Simulation summary

Calculations on the (001) surface of CoB (Pnma) (5.8 Å film) with DFT (PBEsol) yield a mean density of states in a window of roughly ±0.2 eV centred on E_F of 0.850 states/eV per atom.
Calculations on Cd5STe4 (11-20) (R3m) (6.9 Å thick film) with DFT (PBE) yield an EA of 3.95 eV.
Calculations on a 2D sheet of BiSb3S2Te4 with HSE06@PBE yield a calculated E_g of 1.14 eV.
With DFT (PBEsol), we obtain for the (11-20) surface of Si2GeSn (R3m) (4.1 Å film, hydrogen-capped) a calculated minimum direct band gap of 1.903 eV.
With Stillinger-Weber (force field), we obtain for wurtzite cadmium sulfide (10-10) (7.3 Å thick film) a surface energy σ of 0.80 J m-2.
With DFT-LDA, we obtain for carbon incorporated on the nitrogen sublattice (next to 3 Ga and 3 Sc) in YScGaN3 (P3m1) (substituted fraction x = 1/12) (remark: doubtful: the moment doesn't fit the electron count, so bands are partly filled on this k-mesh) a total magnetization of the cell of 0.708 μ_B and a highest spin moment of any atom of 0.271 μ_B.
Calculations on MgAg3 (Imm2) with DFT (PBE) yield a mean density of states in a window of roughly ±0.4 eV centred on E_F of 0.299 states/eV per atom, a direction-averaged ω_p of 7.646 eV, an orientationally averaged ρλ figure of merit of 10.13 10⁻¹⁶ Ω m² and a mixing enthalpy (reference states: Mg and Ag, both in space group P63/mmc) of -129.0 meV/atom.
Calculations on fcc palladium with DFT (PBEsol) yield a mean density of states in a window of roughly ±0.2 eV centred on E_F of 2.263 states/eV per atom and a Fermi velocity averaged over the Fermi surface of 2.778 10⁵ m/s.
Calculations on WMoSTe3 (Cm) with PET-OMat-S+D3(BJ) (machine-learned potential) yield a V/N of 22.7 Å3/atom.
With r2SCAN meta-GGA, we obtain for LaYNb2O8 (C2) (remark: doubtful: it includes the strain energy of another functional's geometry) a formation enthalpy of -3.37 eV per atom.
Calculations on a sheet of ZrNCl (R-3m) (2 layers) with DFT-LDA yield a calculated E_g of 1.79 eV. Experimentally, bulk ZrNCl (R-3m) has a band gap of 2.5 eV.
Calculations on gallium(II) sulfide (Pnnm) with GW (G0W0 from PBE) yield a calculated E_g of 2.94 eV. Measurements on GaS (phase not stated) find a band gap of 2.5 eV (indirect, bulk).
Calculations on D022 zirconium trialuminide (100) (I4/mmm) (5.9 Å thick film) with DFT (PBEsol) yield an electron work function of 4.18 eV. Measurements on ZrAl3 (phase not stated) find a work function of 3.31 eV (1400 K, approximate).
Calculations on Ta2PdS6 (C2/m) with rev-vdW-DF2 yield a cell length a of 11.84 Å, a unit cell dimension b of 3.265 Å, a lattice constant c of 9.971 Å, a volumetric mass density of 6.316 g/cc, a ⟨d_NN⟩ of 2.411 Å and a β (conventional cell) of 115.7 deg. Measurements on Ta2PdS6 (C2/m) find a = 11.787, b = 3.272, c = 9.971 Å (diffraction, on the paper's own axes).
Calculations on YInSiGeO7 (P1) with DFT-LDA yield a V/N of 12.5 Å3/atom.
Calculations on Ge2STe (11-20) (R3m) (10.0 Å thick film) with HSE06@PBE yield a calculated minimum direct band gap of 1.028 eV.
With DFT (PBE), we obtain for ScInN2 (110) (P4/mmm) (6.8 Å thick film) an electron work function of 3.79 eV.
With rev-vdW-DF2, we obtain for PbBrI (P3m1) a formation enthalpy of -1.04 eV per atom.
With DFT (PBEsol), we obtain for a neutral oxygen interstitial in luzonite-type Ga3InP4 (32 atoms per supercell, pure elements as reference) an energy of formation of -1.35 eV.
Calculations on InGa2AlSb3As (Cm) with PBE+D3 (remark: doubtful: it includes the strain energy of another functional's geometry) yield a formation enthalpy of -0.18 eV per atom.
With DFT (PBE), we obtain for NbTaC2 (110) (P4/mmm) (11.1 Å thick film) a mean density of states in a window of roughly ±0.2 eV centred on E_F of 0.353 states/eV per atom.
With r2SCAN meta-GGA, we obtain for a 2D sheet of InGaTe2 a formation enthalpy of -0.44 eV per atom.
Calculations on a neutral N vacancy (site 7 of 8) in SiGe5N8 (Pm) (28-atom cell, from the pure elements) with DFT (PBEsol) (remark: doubtful) yield an energy of formation of 4.45 eV.
Calculations on Ti2Co2SbAs (P-4m2) with HSE06 hybrid DFT yield a calculated E_g of 1.49 eV.